First-principles data

Task: estimate the PBE result for Sr3La2Sb3 (P6_3/mcm, No. 193).
Answer: volume 35.3 A^3/atom

Task: estimate the optB86b-vdW result for TaI4Br (C2/m, No. 12).
Answer: volume 37.7 A^3/atom

Task: estimate the r2SCAN+rVV10 result for Mn2(NH3)S2 (P21/m).
Answer: volume 14.1 A^3/atom

Task: estimate the r2SCAN result for Ho2Ni3Ge (R-3m).
Answer: volume 15.5 A^3/atom

Q: What does r2SCAN give for MgS2O7 (P2_1, No. 4)?
A: The volume is 13.4 A^3/atom.

Task: estimate the r2SCAN result for NaCl-type SnSe.
Answer: volume 27.2 A^3/atom
In the lab, it shows a volume of 27.27 Å³/atom (diffraction).

Q: What does r2SCAN give for Ba2Ag6Al11 (R-3m, No. 166)?
A: The volume is 19.3 A^3/atom.

Q: What does r2SCAN+rVV10 give for NaVBr3 (Cmcm)?
A: The volume is 28.5 A^3/atom.

Task: estimate the r2SCAN+U result for V2O3F (Pc, No. 7).
Answer: volume 10.3 A^3/atom

Q: What does r2SCAN+rVV10 give for AgSnSbSe3 (P3m1, No. 156)?
A: The volume is 24.7 A^3/atom.

Q: What does r2SCAN give for Cr5Ga2Si (I4/mcm)?
A: The volume is 14.0 A^3/atom.

Task: estimate the r2SCAN result for Na2MnWO6 (Fm-3m, No. 225).
Answer: volume 10.7 A^3/atom

Q: What does r2SCAN give for SrSc2F8 (C2/m, No. 12)?
A: The volume is 11.5 A^3/atom.

Q: What does r2SCAN+rVV10 give for K2PtTe (Cmcm)?
A: The volume is 29.7 A^3/atom.

Q: What does PBEsol give for C15b ZrNi5?
A: The volume is 12.0 A^3/atom.

Q: What does r2SCAN+U give for NiMn2F6 (P2/m, No. 10)?
A: The volume is 13.0 A^3/atom.